Computed values

Task: estimate the r²SCAN result for zincblende CdTe (uniaxially strained by -1.5% along [001]).
Answer: CBM effective mass 0.09 m_e
Measurements on unstrained CdTe (F-43m) find an electron mass of 0.1 m_e (298 K).

Task: estimate the LDA (VWN) result for berndtite (SnS$_2$) (P$\bar{3}$m1).
Answer: CBM effective mass 0.36 m_e

Task: estimate the GGA-PBEsol result for wurtzite ZnSe (P6$_3$mc) (at p = 0.5 GPa).
Answer: CBM effective mass 0.10 m_e
Experimentally, ZnSe (F-43m) at ambient pressure has an electron mass of 0.13 m_e.

Q: What does r²SCAN give for rhombohedral AlInO$_3$ (R3m) (under biaxial strain of +1.2% in the (0001) plane)?
A: The CBM effective mass is 0.28 m_e.

Q: What does GGA-PBEsol give for rhombohedral LaKTe$_2$ (R$\bar{3}$m)?
A: The CBM effective mass is 0.53 m_e.

Task: estimate the WC result for trigonal Zr$_2$N$_2$S (P$\bar{3}$m1).
Answer: CBM effective mass 0.42 m_e

Task: estimate the GGA-PBEsol result for B1 CaO (uniaxially strained by +1.6% along [111]).
Answer: CBM effective mass 0.55 m_e
In the lab, unstrained CaO (phase not stated) shows an electron mass of 0.5 m_e (700 K, Hall mobility).

Task: estimate the r²SCAN result for tetragonal BaO$_2$ (at p = 7.5 GPa).
Answer: CBM effective mass 0.51 m_e

Q: What does WC give for half-Heusler CoTiSb?
A: The CBM effective mass is 2.07 m_e.

Q: What does LAK give for rutile MgF$_2$ (P4$_2$/mnm) (uniaxially strained by +1% along [001])?
A: The CBM effective mass is 0.52 m_e.

Q: What does GGA-PBE give for rhombohedral InCuS$_2$ (R$\bar{3}$m)?
A: The CBM effective mass is 0.20 m_e.
When InCuS2 (I-42d) is measured, the electron mass is 0.16 m_e.

Task: estimate the r²SCAN result for trigonal AlGaInP$_3$ (P3m1).
Answer: CBM effective mass 0.15 m_e

Task: estimate the GFN1-xTB (tight binding) result for wurtzite BP.
Answer: CBM effective mass 0.54 m_e
Measurements on BP (zincblende, F-43m) find an electron mass of 0.67 m_e (300 K).

Q: What does GGA-PBEsol give for alpha-LiAlO2 (R-3m) (+0.8% biaxial strain in the (11-20) plane)?
A: The CBM effective mass is 0.51 m_e.

Task: estimate the LDA result for calcite-type ScBO$_3$ (R$\bar{3}$c) (in the InBO$_3$ lattice).
Answer: CBM effective mass 1.43 m_e

Q: What does PW91 give for ScAlN2 (R-3m)?
A: The CBM effective mass is 0.36 m_e.